First-principles data

Ag₆Ni₆MnO₁₄ [R3̄, #148] was studied in PBE+U, where its average volume per atom equals 11.2 Å^3/atom. Within PBEsol, GeSi₅ [Imm2, #44] (+1% strain applied along the [001] axis) is found to have a theoretical energy gap of 0.39 eV. Within PBEsol, Ru₃Ga [Fm3̄m, #225] is found to have a DOS within ~0.2 eV of EF of 0.891 states/eV per atom, a ⟨vF⟩ of 2.315 10⁵ m/s, a degree of spin polarisation around EF of -12.74 % and a maximum spin magnetic moment on a single atom of 0.919 μB. Within PBEsol0, CdMnSe₂ [Cm, #8] (biaxial ε∥ = +1.6%, (010) plane) is found to have a maximum spin magnetic moment on a single atom of 4.439 μB. Within PBE+U, NaSrCoF₆ [P1, #1] is found to have an average volume per atom of 15.2 Å^3/atom. Co₂Cu [P4/mmm, #123] was studied in SevenNet-l3i5 (machine-learned potential), where its lowest Γ-point phonon frequency excluding acoustic modes (imaginary reported as negative) equals -116.4 cm-1. Within GFN1-xTB (tight binding), open-framework Si (Si24) (biaxial ε∥ = -3%, (100) plane) (remark: doubtful: the gap is so narrow that the bands may be inverted) is found to have an electron effective mass of 0.48 m₀. Measurements on unstrained Si (phase not stated) find an electron mass of 0.19 m_e (light electrons (smaller of two masses)). Hf3ZrS4Se4 [P3m1] (+2.4% biaxial strain in the (0001) plane) was studied in PBE, where its electron effective mass equals 0.64 m₀. SrMgGe [F4̄3m, #216] was studied in SevenNet-l3i5 (machine-learned potential), where its E_form equals -0.44 eV atom⁻¹. 10H-ZnS [P6₃mc, #186] (biaxial ε∥ = -1.6%, (101̄0) plane) was studied in HSE06@PBE, where its theoretical energy gap equals 3.45 eV. Experimentally, unstrained ZnS (cubic, F-43m) has a band gap of 3.8 eV (single crystal). Within PBE, TaGe₂ [P6₂22, #180] is found to have an average volume per atom of 16.5 Å^3/atom. When it is measured, the volume is 15.79 Å³/atom (diffraction). Within PBE+D3(BJ), In₂Ga₂Se₃Te [P3m1, #156] is found to have a unit-cell edge length a of 3.969 Å, a lattice constant c of 16.45 Å, a theoretical density of 5.428 g/cm³ and a mean distance to the closest neighbouring atom of 2.605 Å. Within PBEsol, ordered Zr₀.₅Ti₀.₅O₂ [C2/m, #12] (biaxial ε∥ = +0.75%, (010) plane) (remark: without LO-TO splitting) is found to have a highest optical phonon frequency at Γ of 826 cm-1. Experimentally, unstrained Zr0.5Ti0.5O2 (zirconium titanate, Zr/Ti disordered, Pbcn) has a highest zone-centre phonon of 790 cm⁻¹ (powder, Raman spectroscopy). Within HSE06@PBE, BaSnF4 [P4/nmm] (+3% uniaxial strain along [110]) is found to have a theoretical energy gap of 4.23 eV. CdZrSb₂ [R3m, #160] was studied in r2SCAN+rVV10 (remark: doubtful: it includes the strain energy of another functional's geometry), where its E_form equals -0.09 eV atom⁻¹. Within SevenNet-l3i5 (machine-learned potential), DyFeCo₄ [P6̄m2, #187] (biaxial ε∥ = -0.5%, (0001) plane) is found to have an average volume per atom of 13.9 Å^3/atom. Within SCAN, Ca2CuO3 [Immm] is found to have a DOS within ~0.2 eV of EF of 0.116 states/eV per atom. Within optB88-vdW, C [Fmmm, #69] (+1% strain applied along the [100] axis) is found to have an energy difference ΔE with respect to the unstrained lattice of 2.776 meV/atom and an applied uniaxial stress (σ > 0 for tension) of 10.01 GPa. antifluorite Rb₂Se (biaxial ε∥ = +2.4%, (110) plane) was studied in PET-MAD-S 1.6 (machine-learned potential), where its energy difference ΔE with respect to the unstrained lattice equals 3.893 meV/atom and its half-trace of the in-plane stress tensor (compression negative) equals 0.584 GPa. MnTe [P6₃/mmc, #194] (biaxial ε∥ = -1%, (0001) plane) was studied in CHGNet 0.3.0 (machine-learned potential), where its energy difference ΔE with respect to the unstrained lattice equals 1.018 meV/atom and its half-trace of the in-plane stress tensor (compression negative) equals -0.666 GPa. Cd2SnSiN4 [Pc] (+4.5% shear strain between [010] and [001]) was studied in WC, where its theoretical energy gap equals 0.55 eV. InGa2AlP4 [P-4m2] (+4.5% uniaxial strain along [001], other dimensions held) was studied in PBEsol, where its energy difference ΔE with respect to the unstrained lattice equals 15.76 meV/atom and its applied uniaxial stress (σ > 0 for tension) equals 5.248 GPa. Within GFN1-xTB (tight binding), ordered W₀.₇₅Mo₀.₂₅Se₂ [Pmm2, #25] is found to have an average volume per atom of 19.0 Å^3/atom. TiWO5 [Amm2] (+1.5% biaxial strain in the (100) plane) was studied in PBE, where its average volume per atom equals 13.7 Å^3/atom. SnZnO₂ [P4mm, #99] was studied in optB88-vdW, where its electron effective mass equals 0.34 m₀. Zn₃S₂Se [P3m1, #156] (external pressure of 3 GPa) was studied in Stillinger-Weber (force field), where its lowest Γ-point phonon frequency excluding acoustic modes (imaginary reported as negative) equals 81.54 cm-1. Within MACE-MPA-0 (machine-learned potential), Cu₃Pb [P6̄m2, #187] is found to have a single-crystal elastic constant C11 of 53.11 GPa, a single-crystal elastic constant C12 of 64.52 GPa, a single-crystal elastic constant C13 of 61.94 GPa, a single-crystal elastic constant C33 of 82.65 GPa and a single-crystal elastic constant C44 of 39.64 GPa. Within PBEsol, Si₂CGe [Pmn2₁, #31] (biaxial ε∥ = -0.75%, (001) plane) is found to have a DOS within ~0.2 eV of EF of 0.172 states/eV per atom, an energy difference ΔE with respect to the unstrained lattice of 1.823 meV/atom and a half-trace of the in-plane stress tensor (compression negative) of -2.401 GPa. RbLuF₄ [R3̄m, #166] was studied in PBE0@PBE, where its theoretical minimum vertical band gap equals 10.51 eV. HfWN₂ [P6̄m2, #187] was studied in PBE, where its single-crystal elastic constant C13 equals 146.5 GPa, its single-crystal elastic constant C33 equals 589.7 GPa, its single-crystal elastic constant C44 equals 179.0 GPa, its νH equals 0.232, its longitudinal wave speed cL in a polycrystal equals 6.146 km/s and its aggregate shear-wave velocity VS equals 3.632 km/s. AgLiS [Cmcm, #63] (biaxial ε∥ = -1%, (010) plane) was studied in PBE+D3(BJ), where its energy difference ΔE with respect to the unstrained lattice equals 0.553 meV/atom and its half-trace of the in-plane stress tensor (compression negative) equals -0.458 GPa. Within PBEsol, Ir₂Pt₂GeSi₃ [Pm, #6] (+1% strain applied along the [100] axis) is found to have a DOS within ~0.2 eV of EF of 0.146 states/eV per atom, an energy difference ΔE with respect to the unstrained lattice of 1.407 meV/atom and an applied uniaxial stress (σ > 0 for tension) of 3.191 GPa.